| Formula | Space group | System | Functional | Remark | Result | experiment |
|---|---|---|---|---|---|---|
| PbZnS2 | R-3m | at 1.5 GPa | SCAN | - | computed Eg^dir 1.342 eV | - |
| monoclinic C3HITe3 | P21/c | under 4 GPa pressure | r²SCAN+D3(BJ) | - | computed Eg^dir 1.022 eV | - |
| YLuAl2O6 | P-3m1 | on the lattice of YLuSc2O6 | HSE06 hybrid DFT | - | computed Eg^dir 4.619 eV | - |
| tetragonal RbCdCl2Br | P4/mmm | - | r²SCAN0 | - | computed Eg^dir 4.473 eV | - |
| monoclinic TiSn2PtS8 | Cm | lattice parameters set to TiSn2PtSe8 values | r²SCAN+rVV10 | doubtful: the gap is so narrow that the bands may be crossed or inverted | computed Eg^dir 0.292 eV | - |
| tetragonal zinc selenide (ZnSe) | P42/mnm | ε_biax = +1.5% in the (100) plane | DD-RSH-CAM | - | computed Eg^dir 2.790 eV | unstrained ZnSe (cubic, F-43m): band gap = 2.67 eV (300 K) |
| tetragonal Ag2InAsTe4 | I-4 | - | HSE06 hybrid DFT | - | computed Eg^dir 1.415 eV | - |
| trigonal CsInBiH | P3m1 | ε_biax = -2% in the (0001) plane | sX-LDA | doubtful | computed Eg^dir 0.228 eV | - |
| monoclinic SnGeBi4Te8 | C2/m | - | HSE06 hybrid DFT | - | computed Eg^dir 0.933 eV | - |
| tetragonal Pb4CdS3Se2 | I4/mmm | +2.4% [001] uniaxial strain | GW (G0W0 from r²SCAN) | - | computed Eg^dir 1.138 eV | - |
| cubic K3SbO4 | P-43n | - | HSE06 hybrid DFT | - | computed Eg^dir 4.452 eV | - |
| rhombohedral Hg3BeTe4 | R3m | - | HSE06 hybrid DFT | - | computed Eg^dir 0.440 eV | - |
| orthorhombic CH3SnNO | Pnma | - | r²SCANh+SOC | - | computed Eg^dir 5.969 eV | - |
| CsMg4SbAs2 | P4/mmm | - | r²SCAN+D3(BJ) | - | computed Eg^dir 1.404 eV | - |
| orthorhombic C13H16Ru | P212121 | under 2 GPa pressure | vdW-DF-cx | - | computed Eg^dir 3.180 eV | - |
| monoclinic C8H2Cl4O4 | C2/m | - | HSEsol | - | computed Eg^dir 4.538 eV | - |
| CdZrN2 | I41/amd | +1.5% uniaxial strain along [001], other dimensions held | HSE06 hybrid DFT | - | computed Eg^dir 2.559 eV; energy difference ΔE with respect to the unstrained lattice 1.493 meV atom⁻¹; uniaxial stress (+ tensile, − compressive) 2.720 GPa | - |
| trigonal HfTi2S6 | P-31m | - | DFT-LDA | doubtful: the gap is so narrow that the bands may be crossed or inverted | computed Eg^dir 0.653 eV | - |
| monoclinic CuBiO2 | P21/m | ε_biax = -1.5% in the (001) plane | DFT (PBEsol) | - | computed Eg^dir 1.167 eV | - |
| trirutile MgBi2O6 | - | - | r²SCANh | - | computed Eg^dir 0.805 eV; median optical transition energy E_med 6.198 eV | optical gap = 1.8 eV (at an unstated temperature, on a degenerate n-type polycrystal) |
| tetragonal Ba2GaO3Br | P4/nmm | under 3 GPa pressure | revPBE0 | - | computed Eg^dir 4.416 eV | - |
| trigonal In3AlP3As | P3m1 | - | HSE06 hybrid DFT | - | computed Eg^dir 1.408 eV; directional harmonic mean hole mass ⟨1/mh*⟩⁻¹ 0.230 mₑ | - |
| Ag3GeF7 | R3m | -1.5% uniaxial strain along [11-20] | HSE06 hybrid DFT | - | computed Eg^dir 2.719 eV | - |
| monoclinic SiGe5N8 | Pm | under +5.4% shear between [001] and [010] | GW (G0W0 from r²SCAN) | - | computed Eg^dir 4.589 eV | - |
| orthorhombic Cs2Rh2NiS4 | Cmme | biaxially strained by -2.4% in the (001) plane, cell otherwise fixed | DFT (PBEsol) | - | computed Eg^dir 0.300 eV | - |
| monoclinic CuCdAlSe3 | Cm | - | SOGGA11-X | - | computed Eg^dir 3.281 eV | - |
| Ba2SrHf3O9 | P4/mmm | - | HSE06@PBE | - | computed Eg^dir 5.654 eV | - |
| SnBi4S7 | Cm | - | r²SCANh | - | computed Eg^dir 0.932 eV | - |
| tetragonal tungsten oxytetrabromide (WOBr4) | I4 | biaxially strained by -2.25% in the (001) plane, cell otherwise fixed | DFT-LDA | - | computed Eg^dir 0.944 eV | - |
| tetragonal KRb3Li4Te4 | I4mm | biaxially strained by -1.5% in the (001) plane, cell otherwise fixed | HISS | - | computed Eg^dir 3.558 eV | - |
| Mg2TiO4 | Imma | - | HSE06 hybrid DFT | - | computed Eg^dir 5.200 eV | - |
| trigonal KMgIrCl6 | P312 | lattice parameters set to RbMgIrCl6 values | r2SCAN meta-GGA | - | computed Eg^dir 2.604 eV | - |